With N12, we obtain for LiO3Ru (C2/m, #12) a volume per atom of 10.1 Å3/atom.

Calculations on Ag2Au5Pd2 (C2/m, #12) with PBEsol yield a volume per atom of 16.3 Å3/atom.

With r2SCAN, we obtain for half-Heusler AsCdNa a volume per atom of 23.4 Å3/atom. In experiments on AsCdNa (Pnma), the volume is 22.71 Å³/atom (diffraction).

Calculations on B3Nb2 (Cmcm, #63) with r2SCAN yield a volume per atom of 10.1 Å3/atom.

With PBEsol, we obtain for CHf4N (Cmmm, #65) a volume per atom of 15.5 Å3/atom.

With r2SCAN, we obtain for Mg8Ga2SnPb (I4/mmm) a volume per atom of 24.2 Å3/atom.

With PBEsol, we obtain for Br4Cl2SeTl2 (I4/m, #87) a volume per atom of 28.4 Å3/atom.

Calculations on Zr3Pd4Sb4 (I-42m) with r2SCAN yield a volume per atom of 22.9 Å3/atom.